DFT results

monoclinic ordered CuGaSe0.5Te1.5 [C2, monoclinic]
functional: DD-RSH-CAM
calculated widest DOS gap near the Fermi level E_F: 1.529 eV
calculated E_LUMO − E_HOMO: 1.529 eV

AgCuS [Cmcm], neutral Ag vacancy, 24-atom cell
functional: optB86b-vdW
calculated widest DOS gap near the Fermi level E_F: 0.326 eV
calculated E_LUMO − E_HOMO: 0.000 eV
measured: undoped AgCuS (room-temperature orthorhombic (beta), Cmc21): band gap 0.9 eV (optical diffuse reflectance)

CoAsS [Pca21]
functional: HSEsol
calculated widest DOS gap near the Fermi level E_F: 1.677 eV
calculated E_LUMO − E_HOMO: 1.677 eV
measured: band gap 0.6 eV (cobaltite, 298 K)

tetragonal MgIn2Se4 [I-4, tetragonal], selenium-site tellurium (Te_Se), 1 out of 20
functional: HSE06
calculated widest DOS gap near the Fermi level E_F: 2.164 eV
calculated E_LUMO − E_HOMO: 2.164 eV

chalcopyrite CdSnAs2, tin-site zirconium (Zr_Sn), dopant: Zr, 25%
functional: HSE06
calculated widest DOS gap near the Fermi level E_F: 0.941 eV
calculated E_LUMO − E_HOMO: 0.941 eV
measured: undoped CdSnAs2 (I-42d): band gap 0.26 eV

monoclinic GaI2 [Cm, monoclinic], iodine-site bromine (Br_I) (site 3 of 3), 1 out of 16
functional: HSE06
calculated widest DOS gap near the Fermi level E_F: 3.111 eV
calculated E_LUMO − E_HOMO: 3.111 eV

cinnabar-type HgSe, mercury-site tin (Sn_Hg), 1 out of 12
functional: HSE06
calculated widest DOS gap near the Fermi level E_F: 0.720 eV
calculated E_LUMO − E_HOMO: 0.720 eV
measured: undoped HgSe (F-43m): band gap 0.0 eV (zero-gap material)

monoclinic ScAlTa2O8 [P2/m, monoclinic], aluminum-site germanium (Ge_Al), 1 out of 4
functional: HSE06
calculated widest DOS gap near the Fermi level E_F: 3.728 eV
calculated E_LUMO − E_HOMO: 0.000 eV

HgI2, freestanding sheet
functional: r2SCAN
calculated widest DOS gap near the Fermi level E_F: 2.331 eV
calculated E_LUMO − E_HOMO: 2.331 eV

InGa2Te3, neutral Te vacancy (site 2 of 6) in a sheet, 36-atom cell
functional: r2SCAN
calculated widest DOS gap near the Fermi level E_F: 1.456 eV
calculated E_LUMO − E_HOMO: 1.456 eV

chalcopyrite AgGaSe2 [I-42d], Hf substituting for Ag, 1 in 8
functional: r2SCAN
calculated widest DOS gap near the Fermi level E_F: 0.694 eV
calculated E_LUMO − E_HOMO: 0.000 eV
measured: undoped AgGaSe2 (I-42d): band gap 1.7 eV (optical absorption edge)

orthorhombic Ag3PS4 [Pmn2_1, orthorhombic], phosphorus-site antimony (Sb_P), 1 out of 4
functional: HSE12
calculated widest DOS gap near the Fermi level E_F: 2.285 eV
calculated E_LUMO − E_HOMO: 2.285 eV
measured: undoped Ag3PS4 (Pmn21): band gap 2.43 eV (powder, diffuse reflectance)

rhombohedral SrAl2As2 [R-3m, rhombohedral]
functional: r2SCAN+D3(BJ)
calculated widest DOS gap near the Fermi level E_F: 0.401 eV
calculated E_LUMO − E_HOMO: 0.401 eV

monoclinic Mg5VO6 [C2/m, monoclinic], neutral magnesium vacancy (Vac_Mg) (site 1 of 3), 36-site supercell
functional: DSH
remark: doubtful
calculated widest DOS gap near the Fermi level E_F: 2.663 eV

monoclinic ordered Sn0.0625Ge0.375Si0.5625 [Pm, monoclinic]
functional: HSE06
calculated widest DOS gap near the Fermi level E_F: 0.582 eV
calculated E_LUMO − E_HOMO: 0.582 eV

rocksalt CdS
functional: r2SCAN
calculated widest DOS gap near the Fermi level E_F: 0.748 eV
calculated E_LUMO − E_HOMO: 0.748 eV
measured: CdS (wurtzite, P63mc): band gap 2.41 eV (300 K)

cubic BAs [F-43m, cubic], boron-site iron (Fe_B), 1 out of 27
functional: DD-r2SCANH
calculated widest DOS gap near the Fermi level E_F: 0.375 eV
calculated E_LUMO − E_HOMO: 0.000 eV
cell spin magnetic moment: 1 μ_B
maximum local spin moment: 1.659 μ_B
measured: undoped BAs (cubic, F-43m): band gap 1.81 eV

GaPSSe3 [P1], neutral S-on-Se antisite (site 1 of 3), 36-atom cell
functional: B1WC
calculated widest DOS gap near the Fermi level E_F: 2.759 eV
calculated E_LUMO − E_HOMO: 2.759 eV

trigonal ScIn2Ga3N6 [P3m1, trigonal], nitrogen-site carbon (C_N) (next to 3 Ga and 1 Sc), 1 out of 24
functional: PBEsol
remark: doubtful
calculated widest DOS gap near the Fermi level E_F: 0.316 eV

triclinic SeS2 [P1, triclinic]
functional: r2SCAN0
calculated widest DOS gap near the Fermi level E_F: 3.056 eV
calculated E_LUMO − E_HOMO: 3.056 eV

tetragonal ordered Rb0.5Na0.5MgP [P4mm, tetragonal], neutral rubidium vacancy (V_Rb), 24-site supercell
functional: r2SCAN+D3(BJ)-ATM
calculated widest DOS gap near the Fermi level E_F: 1.856 eV
calculated E_LUMO − E_HOMO: 0.000 eV

monoclinic AlSCl [P2_1/m, monoclinic], aluminum-site mercury (Hg_Al), 1 out of 8
functional: rVV10
calculated widest DOS gap near the Fermi level E_F: 2.533 eV
calculated E_LUMO − E_HOMO: 0.000 eV

orthorhombic GdInO3 [Pnma, orthorhombic]
functional: PBEsol
calculated widest DOS gap near the Fermi level E_F: 2.668 eV
calculated E_LUMO − E_HOMO: 2.668 eV

AgAlS2 [P3m1]
functional: SCAN
calculated widest DOS gap near the Fermi level E_F: 2.273 eV
calculated E_LUMO − E_HOMO: 2.273 eV
measured: AgAlS2 (I-42d): band gap 3.13 eV (single crystal, room-temperature gap)

MgB4 [Pnma]
functional: M08-HX
calculated widest DOS gap near the Fermi level E_F: 2.366 eV
calculated E_LUMO − E_HOMO: 2.366 eV

LiGaO2 [I-42d]
functional: HSEsol
calculated widest DOS gap near the Fermi level E_F: 4.968 eV
calculated E_LUMO − E_HOMO: 4.968 eV
measured: LiGaO2 (Pna21): band gap 5.6 eV (powder, optical band gap)

trigonal Be6Cd2Zn4Te11Br [P3m1, trigonal], distant pair
functional: HSE06
remark: doubtful
calculated widest DOS gap near the Fermi level E_F: 1.430 eV

triclinic ordered In0.25Al0.75As0.25Sb0.75 [P1, triclinic], arsenic-site phosphorus (P_As), 1 out of 4
functional: DSH
calculated widest DOS gap near the Fermi level E_F: 0.980 eV
calculated E_LUMO − E_HOMO: 0.980 eV

monoclinic Mn2SCl2 [C2/m, monoclinic], neutral chlorine vacancy (V_Cl), 30-site supercell
functional: HSE06
calculated widest DOS gap near the Fermi level E_F: 3.289 eV
calculated E_LUMO − E_HOMO: 0.000 eV

BaSO4 [Pnma]
functional: DD-PBE0
calculated widest DOS gap near the Fermi level E_F: 10.07 eV
calculated E_LUMO − E_HOMO: 10.07 eV

σ-Ni2P2O7 [P2_1/c, monoclinic]
functional: HSE06
remark: not the ground state
calculated widest DOS gap near the Fermi level E_F: 5.087 eV
calculated E_LUMO − E_HOMO: 5.087 eV
maximum local spin moment: 1.780 μ_B

MnCr2O8, freestanding sheet
functional: SCAN+rVV10
calculated widest DOS gap near the Fermi level E_F: 1.882 eV
calculated E_LUMO − E_HOMO: 1.882 eV